Calculated properties

Within r2SCAN+D4, tetragonal intermetallic Rh2FeSn [No. 139] is found to have a formation energy of -0.39 eV per atom.
Within rev-vdW-DF2, cubic Laves phase LaRh2 is found to have a formation energy of -0.70 eV per atom.
LaIn3 [Pm-3m] was studied in BLYP, where its volume equals 29.9 Å³ per atom.
Within DFT-PBE, AlB2-type tantalum diboride [No. 191] is found to have an elastic constant C33 of 441 GPa, an elastic constant C44 of 208 GPa and an elastic constant C66 of 227 GPa.
Within optB86b-vdW, Nb3Au [Pm-3n] is found to have a magnetic moment of 0.00 μB per atom.
alpha-manganese orthosilicate was studied in vdW-DF3-opt2, where its spin moment of Mn equals 4.11 μB. In the lab, it shows an ordered moment of 2.56 μB (tephroite, single crystal, for Mn, 20 K, M1 site, antiferromagnetic component, in applied magnetic field, polarized neutron diffraction).
hexagonal intermetallic BaSn5 [No. 191] was studied in HSEsol, where its volume equals 28.7 Å³ per atom.
Within r2SCAN0, cubic cobalt iron silicide (Co2FeSi) [No. 225] is found to have a spin moment of Co of 1.62 μB and a spin moment of Fe of 3.38 μB. In experiments on it, the ordered moment is 1.2 μB (L2_1 full Heusler, for Co, 300 K, XMCD at L2) and the ordered moment is 2.6 μB (L2_1 full Heusler, for Fe, 300 K, XMCD at L2).
AlB2-type VB2 [P6/mmm] was studied in BLYP, where its volume equals 8.1 Å³ per atom. In experiments on it, the volume is 7.93 Å³/atom (295 K, diffraction).
cubic tantalum carbide was studied in HSE06, corrected for spin-orbit coupling, where its formation energy equals -0.71 eV per atom. Experiment gives it a formation enthalpy of -144.1 kJ/mol, or -0.7467 eV/atom (compiled thermochemical value).
orthorhombic Ag8GeS6 [No. 33] was studied in PBE0, where its volume equals 20.6 Å³ per atom. Measurements on Ag8GeS6 (Pna21) find a volume of 19.99 Å³/atom (diffraction).
Within HLE17, monoclinic Rb5Li6B11O22 [No. 5] (based on the r2SCAN crystal structure) is found to have a computed band gap of 6.20 eV.
1T-TiTe2 [P-3m1] was studied in HSE06+D3, where its lattice constant a equals 3.688 Å and its lattice constant c equals 6.238 Å. Experimentally, it has a = 3.777, c = 6.498 Å (CdI2 type, X-ray diffraction).
Within B3LYP, hexagonal perovskite Ba3MgSb2O9 is found to have a computed least direct gap of 4.87 eV.
cubic copper nitride was studied in SCAN (remark: the highest polar mode's), where its TO phonon at Γ equals 678 cm⁻¹.
Within vdW-DF-cx, La10OSe14 [I41/acd] is found to have a lattice constant a of 15.806 Å and a lattice constant c of 20.859 Å. Experiment gives La10OSe14 (I41/acd) a = 15.888, c = 21.014 Å (153 K, diffraction).